DFT results

Compound & Space group & System & Method & Theoretical min. direct gap [eV] & experimental value \\
\hline
Li2TiF6 & P42/mnm & on the lattice of Li2MnF6 & PBEsol0 & 7.454 & - \\
GeSi2 & P-3m1 & +2% biaxial strain in the (0001) plane & HSE06@PBE & 1.378 & - \\
AuAg$_3$I$_4$ & P3m1 & -0.5% biaxial strain parallel to (0001) & PBE+D3(BJ) & 0.973 & - \\
ordered ZnS$_{0.25}$Se$_{0.25}$Te$_{0.5}$ & Pm & at 1.5 GPa & HSE06@PBE & 1.762 & - \\
Sn$_3$PbO$_4$ & Cm & - & PBE0@PBE & 2.965 & - \\
rutile MgF2 & P42/mnm & - & GGA-PBEsol & 6.937 & band gap = 12.0 eV \\
W$_2$Se$_3$S & Cm & - & HSE06@PBE & 1.834 & - \\
V$_2$Tl$_4$O$_7$ & P$\bar{3}$m1 & ε_[1$\bar{1}$00] = +1%, uniaxial & r²SCAN & 2.856 & - \\
GaInN$_2$ & P3m1 & - & GW (G0W0 from PBE) & 0.981 & In0.5Ga0.5N (alloy, wurtzite, P63mc): band gap = 1.75 eV (film, 295 K, optical absorption) \\
ZnCdMgSe$_3$ & P3m1 & - & GW (G0W0 from PBE) & 2.005 & - \\
NbYO$_4$ & P2$_1$ & - & GW (G0W0 from PBE) & 4.371 & NbYO4 (C2/c): band gap = 4.1 eV (powder, absorption edge and luminescence excitation) \\
SiGe & Pmma & - & GW (G0W0 from PBEsol) & 1.018 & - \\